First-principles data

crystal	space group	case	functional	remark	result	experimental value
hexagonal GeC	P-6m2	sheet, number of layers: 1	rSCAN	-	IP 5.07 eV	-
hexagonal In2AuAgO4	P-6m2	-	PBEsol	without LO-TO splitting	highest optical phonon frequency at Γ 643 cm⁻¹	-
In3Sb3SeS5Te3	-	sheet	PBEsol	doubtful	IP 5.90 eV	-
orthorhombic CdAg2	Immm	(001) surface plane, slab thickness = 18.0 Å	PBEsol	-	work function Φ 4.17 eV	-
monoclinic MoWTe4	P2_1/m	neutral Te vacancy (VTe) (site 4 of 4), simulation box of 24 atoms	PBE+D3(BJ)	-	DOS within ~0.4 eV of E_F 0.353 states/eV per atom	-
orthorhombic V3TiO8	Immm	(001) surface plane, slab thickness = 9.8 Å	PBEsol	-	DOS within ~0.2 eV of E_F 0.385 states/eV per atom; DOS spin polarization near E_F 99.61 %; highest spin moment of any atom 1.429 μB	-
rutile-type RuO2	-	-	PBEsol	doubtful	mean nearest-neighbour (NN) spacing 1.933 Å	-
trigonal W2Se3Te	P3m1	-	PBE+D3(BJ)	-	computed widest DOS gap near the Fermi level E_F 0.739 eV; computed energy gap between occupied and unoccupied states 0.739 eV	-
cristobalite-like GeSe2	I-42d	(110) surface plane, slab thickness = 14.3 Å	HSE06@PBE	-	IP 6.72 eV	-
CoRh	-	(100) film, thickness ≈ 8 Å, indexed as {0001} in the underlying hexagonal cell, Al substituted for the outermost Co	PBEsol	-	mean nearest-neighbour (NN) spacing 2.523 Å; distance between the outermost atomic planes 6.466 Å; first-neighbor distance from a substitutional site to the film's host atoms 2.543 Å	-
tetragonal Ga4Sr	I4/mmm	(100) surface plane, slab thickness = 4.4 Å	PBE	-	work function Φ 3.82 eV	-
zinc-blende GaP	-	(110) surface plane, slab thickness = 13.5 Å	PBE	-	electron affinity (EA) 4.26 eV	electron affinity = 3.74 eV ((110) face, photoemission ionisation energy less the band gap)
Zr3PtS4Te4	Pm	neutral S vacancy (site 3 of 4), 24-atom cell, from the pure elements	rev-vdW-DF2	doubtful: it includes the strain energy of another functional's geometry	E_f 4.07 eV	-
orthorhombic RuVO4	Cmmm	(010) surface plane, slab thickness = 6.7 Å	PBE	-	mean nearest-neighbour (NN) spacing 1.845 Å; film thickness measured between the outermost atomic centers 6.524 Å; minimum interatomic distance 1.710 Å	-
GaAl7P8	R3m	neutral P vacancy (site 8 of 8), 48-atom cell	PBEsol	-	mean radial displacement of the defect's first coordination shell (positive outward) -0.244 Å; largest atomic shift in the host crystal 0.410 Å	-
tetragonal LiNaCs4Sb2Cl12	I4/mmm	-	r2SCAN	doubtful: it includes the strain energy of another functional's geometry	ΔE_mix vs. P4/mmm Cs2LiSbCl6 and P4/mmm Cs2NaSbCl6 -1.574 meV per atom	-
orthorhombic SnSi3Ge4	Amm2	Al-on-Sn substitution (AlSn), -2% biaxial strain in the (001) plane, 1/4 doping	LDA	-	energy of substitution 0.05 eV	-
tetragonal Ga4Ti2Zr	I4/mmm	-	r2SCAN	-	unit-cell edge length a 6.525 Å; cell parameter along the c axis 5.438 Å	-
orthorhombic Nb2TaN3	Amm2	-	PBE	doubtful	DOS within ~0.2 eV of E_F 0.080 states/eV per atom	-
orthorhombic CaCl2	Pnnm	-	PBEsol	-	mean nearest-neighbour (NN) spacing 2.719 Å; mean interatomic distance between chlorine and its 3 nearest neighbouring atoms 2.721 Å	-
tetragonal TaRb3O8	I-42m	neutral Rb vacancy (VRb) (8-fold site), simulation box of 24 atoms	LDA	-	computed widest DOS gap near the Fermi level E_F 3.316 eV; computed energy gap between occupied and unoccupied states 0.000 eV	-
hexagonal TaTiSi2	P-6m2	(010) surface plane, slab thickness = 8.7 Å	vdW-DF-cx	doubtful: it includes the strain energy of another functional's geometry	E_surf 2.35 J/m2	-
MoWSe4	-	sheet	PBE	-	electron affinity (EA) 3.75 eV	-
rhombohedral GaInS2	R3m	-	LDA	without LO-TO splitting	highest optical phonon frequency at Γ 332 cm⁻¹	-
wurtzite GaAs	P6_3mc	(10-10) surface plane, slab thickness = 13.8 Å	PBEsol	-	IP 4.90 eV	GaAs (F-43m): ionisation energy = 5.47 eV (vacuum-cleaved surface)
K4ZnAsP	R3m	-	r2SCAN	-	density 2.204 g/cm3; mean nearest-neighbour (NN) spacing 2.862 Å; unit-cell edge length a 5.683 Å; cell parameter along the c axis 26.48 Å; average nearest-neighbor distance for arsenic atoms 2.289 Å; average nearest-neighbor distance for phosphorus atoms 2.192 Å	-
BiSbSe3	R3m	-	PBE+D3(BJ)	-	average volume per atom 27.2 Å³/atom	-
BaSrZrGeO6	F-43m	neutral Sr vacancy, 40-atom cell, from the pure elements	LDA	doubtful: it includes the strain energy of another functional's geometry	E_f 9.06 eV	-
tetragonal SiGe5C2	P-42m	-	GFN1-xTB (tight binding)	-	average volume per atom 18.1 Å³/atom	-
rhombohedral GaInS3	R32	(10-10) surface plane, slab thickness = 3.7 Å	PBE+D4	-	electron affinity (EA) 4.60 eV	-
orthorhombic AlGa4P5	Imm2	-	PBE	-	unit-cell edge length a 3.896 Å; unit-cell edge length b 19.46 Å; cell parameter along the c axis 5.501 Å	-
cubic PbF2	Fm-3m	(111) surface plane, slab thickness = 6.8 Å	HSE06@PBE	-	computed lowest direct band-gap energy E_dir 6.016 eV	bulk PbF2 (CaF2 type, Fm-3m): band gap = 5.0 eV (approximate)